| Formula | Space group | System | Method | Remark | ω_max(Γ) [cm^-1] | experimental value |
|---|---|---|---|---|---|---|
| rocksalt indium antimonide | - | - | SevenNet-0 (machine-learned potential) | without LO-TO splitting | 49 | InSb (F-43m): highest zone-centre phonon = 184.8 cm⁻¹ |
| AuNi3Se | Pm-3m, cubic | - | SOGGA | without LO-TO splitting | 459 | - |
| AgGaSc | P-6m2, hexagonal | - | MACE-MPA-0 (machine-learned potential) | without LO-TO splitting | 197 | - |
| Co4Pd4Pt5 | I4/m | - | PET-OMat-S (machine-learned potential) | without LO-TO splitting | 215 | - |
| AsSc4SeTe2 | I4/mmm, tetragonal | - | MACE-MPA-0 (machine-learned potential) | without LO-TO splitting | 237 | - |
| C2Mo3N3Ta2 | P3m1, trigonal | - | MACE-MPA-0 (machine-learned potential) | without LO-TO splitting | 562 | - |
| L10 HgPd | - | +1.5% shear, axes [100] and [001] | r2SCAN | without LO-TO splitting | 156 | - |
| C2OsU2 | I4/mmm, tetragonal | (001) in-plane biaxial strain of +1.2% | PBEsol | without LO-TO splitting | 651 | - |